MgNb3O8 (Cm) | r²SCAN (remark: has imaginary modes; without LO-TO splitting) | top zone-centre optical mode 924 1/cm
PtZnF6 (R-3, #148) | r²SCAN (remark: without LO-TO splitting) | top zone-centre optical mode 619 1/cm
nickel tungstate (P2/c, #13) | PBEsol+U (remark: without LO-TO splitting) | top zone-centre optical mode 880 1/cm [expt.: highest zone-centre phonon = 887 cm⁻¹ (powder, Raman scattering)]
LaAgOTe (P4/nmm) | r²SCAN (remark: without LO-TO splitting) | top zone-centre optical mode 406 1/cm
AuSr2N (R-3m, #166) | r²SCAN (remark: without LO-TO splitting) | top zone-centre optical mode 365 1/cm
As2Se3 (C2/m) | r2SCAN+rVV10 (remark: without LO-TO splitting) | top zone-centre optical mode 251 1/cm
Al3Hf2C4 (P6_3/mmc, #194) | r²SCAN (remark: has imaginary modes; without LO-TO splitting) | top zone-centre optical mode 815 1/cm
ZnTeO4 (Pbcn, #60) | r²SCAN (remark: without LO-TO splitting) | top zone-centre optical mode 779 1/cm